Calculated properties

crystal, symmetry, system, expt., functional, remark, result
Zr2PbO3, P-6m2, -, -, DFT (LDA), -, density of states within about 0.2 eV of the Fermi level 0.549 states/eV per atom
zinc tin oxide (ZnSnO₃), Pnma, -, -, PBE+D3, doubtful: it includes the strain energy of another functional's geometry, energy relative to the P2/c structure -103.2 meV/atom
zirconium titanium silicide (ZrTiSi₂), Pmn2₁, -1.6% biaxial strain in the (001) plane, -, MACE-MPA-0 (machine-learned potential), -, "energy relative to the unstrained cell 8.805 meV/atom; mean in-plane stress, positive in tension -5.553 GPa"
rutile GeO2, P42/mnm, -, "highest zone-centre phonon 870 cm⁻¹ (rutile, single crystal, nonpolarized backscattering Raman)", PET-OMat-S (machine-learned potential), without LO-TO splitting, highest zone-center phonon 781 cm⁻¹